DFT results

formula	symmetry	case	experiment	method	remark	result
Cd4SSe2Te3Zn2	P1	+2% biaxial strain in the (100) plane	-	MACE-MPA-0 (machine-learned potential)	-	volume 30.9 Å³/atom
LiSScSe	R3m	-	-	GAM	-	volume 22.1 Å³/atom
Ti2Ag2InGa	P-6m2	-	-	PET-OMAD-S (machine-learned potential)	-	bulk modulus K 108 GPa
C2Br4S2	P21/c	on the lattice of C2Cl4S2	-	HSE06+D3(BJ)	without LO-TO splitting	ω_max(Γ) 857 cm-1
wurtzite magnesium sulphide	-	-	MgS (Fm-3m): volume 17.61 Å³/atom (diffraction)	PET-OMAD-S (machine-learned potential)	-	volume 22.5 Å³/atom
AgAu2Zn	C2/m	-	-	GGA-PBEsol	-	calculated bandgap energy 0.00 eV
MnFeB2	Amm2	+3% biaxial strain in the (001) plane	-	r2SCAN meta-GGA	-	longest center-to-vertex distance in the Fe coordination polyhedron 2.230 Å; strain perpendicular to the (001) plane -1.225 %
4H-elemental silver	P63/mmc	+1% biaxial strain in the (0001) plane	-	DFT-LDA	-	lowest Γ-point phonon frequency excluding acoustic modes (imaginary reported as negative) 57.83 cm-1
NbAs	I41md	+2% biaxial strain in the (110) plane	unstrained NbAs (I41md): volume 17.39 Å³/atom (diffraction)	HISS	-	volume 17.6 Å³/atom
Ta2Cu	P21/m	-	-	PET-MAD-S 1.6 (machine-learned potential)	-	volume 15.9 Å³/atom
AgCl7Cs2	I4/mmm	+2.4% uniaxial strain along [001], other dimensions held	-	GGA-PBEsol	-	calculated bandgap energy 0.98 eV
GeHfS2	R-3m	on the lattice of HfSnS2	-	HISS	-	average DOS within approximately ±0.2 eV of the Fermi level 0.388 states/eV per atom; ⟨vF⟩ 7.330 10⁵ m/s
Al2BP3	I-4m2	+2.25% shear strain between [110] and [001]	-	DFT-LDA	-	calculated bandgap energy 0.77 eV
NaO3	P21	-0.5% uniaxial strain along [001]	-	vdW-DF-C09	-	average DOS within approximately ±0.2 eV of the Fermi level 1.130 states/eV per atom; energy relative to the unstrained structure -0.015 meV atom⁻¹; axial stress under uniaxial loading (tensile positive) -0.031 GPa
IrPt4	I4/m	-	-	MS-B86bl	-	average DOS within approximately ±0.4 eV of the Fermi level 1.331 states/eV per atom
ordered Sn1.5Si0.5C3	R3m	-	-	GGA-PBEsol	-	volume 12.9 Å³/atom
SrGeSeO6	P312	-	-	AFQMC	-	cohesive energy per atom 4.534 eV/atom
ordered HgS0.5Se0.5	P-4m2	-	-	DFT-LDA	-	ΔHf -0.23 eV/atom
AgPd2Y	P4/mmm	-	-	r2SCAN+rVV10	-	ΔHf -0.61 eV/atom
GaAl2P2Sb	I-4m2	-3.6% uniaxial strain along [001]	-	vdW-DF-cx	-	energy relative to the unstrained structure 6.649 meV atom⁻¹; axial stress under uniaxial loading (tensile positive) -2.389 GPa
AgF6KPt	P312	-	-	rev-vdW-DF2	-	volume 17.8 Å³/atom
Mg4OTe3	P-43m	-	-	rVV10	doubtful: the gap is so narrow that the bands may be crossed or inverted	calculated bandgap energy 0.06 eV
Cr2Ni	Fmmm	-	-	r2SCAN+rVV10	-	ΔHf 0.23 eV/atom
AlAs3BGa	Imm2	-	-	GGA-PBEsol	-	polycrystalline shear modulus in the Voigt-Reuss-Hill approximation 52.15 GPa; E_Hill 130.1 GPa; Hill-averaged Poisson ratio 0.248; empirically estimated Vickers hardness 7.874 GPa; longitudinal sound velocity vl (polycrystalline) 5.746 km/s